{"compound": "GeSiO4", "space_group": "Cmmm, orthorhombic", "system": "+4.5% [001]/[100] shear strain", "method": "rMGGAC", "calculated minimum direct energy gap [eV]": 4.183}
{"compound": "InAl5PAs5", "space_group": "Pmm2, orthorhombic", "system": "under 2 GPa", "method": "HSE06", "calculated minimum direct energy gap [eV]": 2.036}
{"compound": "RbKCaSnO4", "space_group": "P2/m, monoclinic", "system": "under biaxial strain of -3% in the (001) plane", "method": "HISS", "calculated minimum direct energy gap [eV]": 4.977}
{"compound": "GeSi3", "space_group": "Fmm2", "method": "PBEsol", "remark": "doubtful: the gap is so narrow that the bands may be crossed or inverted", "calculated minimum direct energy gap [eV]": 0.267}
{"compound": "CuInTe2", "space_group": "I-42d, tetragonal", "system": "under biaxial strain of -1% in the (110) plane", "method": "HSE06", "calculated minimum direct energy gap [eV]": 1.034, "strain energy [meV/atom]": 1.723, "average of the two in-plane principal stresses (tension taken as positive) [GPa]": -0.902, "lab value": "unstrained CuInTe2 (chalcopyrite, I-42d): band gap 0.95 eV (298 K)"}
{"compound": "Rb5AuI4", "space_group": "I4/mmm", "system": "+1.5% biaxial strain in the (001) plane, other dimensions held", "method": "HSE06", "calculated minimum direct energy gap [eV]": 3.532}
{"compound": "Bi4TeSe5", "space_group": "Cm, monoclinic", "method": "AM05", "calculated minimum direct energy gap [eV]": 0.292}
{"compound": "YSc3C2S2", "space_group": "P3m1, trigonal", "method": "r2SCAN", "remark": "doubtful: the gap is so narrow that the bands may be crossed or inverted", "calculated minimum direct energy gap [eV]": 0.724}
{"compound": "In2AlGaB2P6", "space_group": "P1, triclinic", "method": "HSE06", "calculated minimum direct energy gap [eV]": 1.468}
{"compound": "CaFeO4", "space_group": "I41/a, tetragonal", "method": "r²SCANh", "calculated minimum direct energy gap [eV]": 2.573, "largest single-site spin moment (m_max) [μB]": 1.399}
{"compound": "15R-SiC", "system": "+1.6% uniaxial strain parallel to [11-20]", "method": "MGGAC", "calculated minimum direct energy gap [eV]": 4.014, "lab value": "unstrained SiC (cubic, F-43m): smallest direct gap 6.0 eV (300 K)"}
{"compound": "LaS2", "space_group": "P21/c, monoclinic", "system": "fixed LaSe2 cell", "method": "r²SCANh", "calculated minimum direct energy gap [eV]": 2.328}
{"compound": "Ba4SiGeS4Se4", "space_group": "Pm, monoclinic", "system": "+0.75% uniaxial strain parallel to [010]", "method": "HSE06", "calculated minimum direct energy gap [eV]": 3.175}
{"compound": "ZrSiO4", "space_group": "I41/amd, tetragonal", "system": "under biaxial strain of -1% in the (110) plane", "method": "r2SCAN", "calculated minimum direct energy gap [eV]": 5.459}
{"compound": "CdZn7Se2Te6", "space_group": "Pmm2, orthorhombic", "system": "under biaxial strain of -1.6% in the (010) plane", "method": "HSE06", "calculated minimum direct energy gap [eV]": 1.893}
{"compound": "Cs2MgSiTe4", "space_group": "I-42m", "method": "PBEsol", "calculated minimum direct energy gap [eV]": 1.601}
{"compound": "SnGe3O8", "space_group": "C2/m, monoclinic", "method": "HSE06", "calculated minimum direct energy gap [eV]": 3.332}
{"compound": "BaS2", "space_group": "I4/mcm, tetragonal", "system": "under biaxial strain of +1% in the (001) plane", "method": "r2SCAN", "calculated minimum direct energy gap [eV]": 2.221}
{"compound": "In3Al2AsSb4", "space_group": "R3m, rhombohedral", "system": "under biaxial strain of -0.5% in the (0001) plane", "method": "HSE06", "calculated minimum direct energy gap [eV]": 0.325}
{"compound": "ZnGeO3", "space_group": "Pmma, orthorhombic", "method": "HSE06", "calculated minimum direct energy gap [eV]": 2.923}
{"compound": "Li2ZnGeS4", "space_group": "I-42m, tetragonal", "method": "PBEsol", "calculated minimum direct energy gap [eV]": 2.105, "lab value": "Li2ZnGeS4 (β, monoclinic, Pc): band gap 3.49 eV"}
{"compound": "CaAg2GeS4", "space_group": "I222, orthorhombic", "system": "+0.75% uniaxial strain parallel to [100]", "method": "evGW0@r²SCAN", "calculated minimum direct energy gap [eV]": 2.175}
{"compound": "BeHgS2", "space_group": "Cm, monoclinic", "system": "+1.5% (001) biaxial strain, out-of-plane dimension fixed", "method": "PBEsol", "calculated minimum direct energy gap [eV]": 1.073}
{"compound": "Sr2CdTeO6", "space_group": "Fm-3m, cubic", "method": "r2SCAN", "calculated minimum direct energy gap [eV]": 2.214, "lab value": "Sr2CdTeO6 (P21/c): band gap 3.8 eV (powder, diffuse reflectance)"}